{"formula": "Ag3AsSe3", "sg": "R3c", "measured": "formation enthalpy -102 kJ/mol (at 298 K, by electromotive force measurements)", "xc": "PET-OMat-S+D3(BJ) (machine-learned potential)", "remark": "doubtful: it relaxed to a cell whose proportions differ from the given one's by over 8%", "formation energy [eV/atom]": -0.05}
{"formula": "CoMnCa2O6", "sg": "P4/mmm", "xc": "DFT-PBEsol", "formation energy [eV/atom]": -2.06}
{"formula": "ZrGeO4", "sg": "Cmmm", "xc": "AM05", "formation energy [eV/atom]": -2.40}
{"formula": "AlLiBr4", "sg": "P-4m2", "xc": "r2SCAN+rVV10", "formation energy [eV/atom]": -1.30}
{"formula": "GaInAsN", "sg": "I212121", "xc": "PET-OMat-S (machine-learned potential)", "formation energy [eV/atom]": -0.10}
{"formula": "SiC4", "sg": "R3m", "xc": "DFT-PBE", "formation energy [eV/atom]": 0.36}
{"formula": "GeSb2Te4", "sg": "I-4m2", "measured": "GeSb2Te4 (layered tetradymite-like, R-3m): formation enthalpy -79.14 kJ/mol (298 K, silver-saturated, extrapolated from 455-505 K, EMF of galvanic cells)", "xc": "MACE-MPA-0 (machine-learned potential)", "remark": "doubtful: it includes the strain energy of another functional's geometry", "formation energy [eV/atom]": -0.05}
{"formula": "ordered In0.8Ga0.2As0.4P0.6", "sg": "I-4m2", "xc": "DFT-r2SCAN", "formation energy [eV/atom]": -0.39}
{"formula": "rhombohedral Bi2Se3", "measured": "formation enthalpy -140.2 kJ/mol (298 K)", "xc": "PBE+D3(BJ)", "formation energy [eV/atom]": -0.40}
{"formula": "ordered In0.25Al0.75P0.75As0.25", "sg": "Pmm2", "xc": "DFT-r2SCAN", "remark": "doubtful: it includes the strain energy of another functional's geometry", "formation energy [eV/atom]": -0.61}
{"formula": "ZnCuO2", "sg": "P3m1", "xc": "SevenNet-l3i5 (machine-learned potential)", "formation energy [eV/atom]": -0.87}
{"formula": "ordered Ta1.5Nb1.5CAs2", "sg": "P-3m1", "xc": "rev-vdW-DF2", "remark": "doubtful: it includes the strain energy of another functional's geometry", "formation energy [eV/atom]": -0.27}
{"formula": "2H-SiC", "case": "started as wurtzite", "measured": "SiC (β, cubic, F-43m): formation enthalpy -65.3 kJ/mol, or -0.338 eV/atom (298 K)", "xc": "PBE+D3(BJ)", "formation energy [eV/atom]": -0.28}
{"formula": "NbAlSe2Te2", "sg": "P-6m2", "xc": "r2SCAN+D3(BJ)", "formation energy [eV/atom]": -0.47}
{"formula": "Hf3Nb5N8", "sg": "Fmm2", "xc": "DFT-PBE", "remark": "doubtful: it includes the strain energy of another functional's geometry", "formation energy [eV/atom]": -1.52}
{"formula": "PbGe2WO8", "sg": "Cmm2", "xc": "DFT-PBEsol", "formation energy [eV/atom]": -1.59}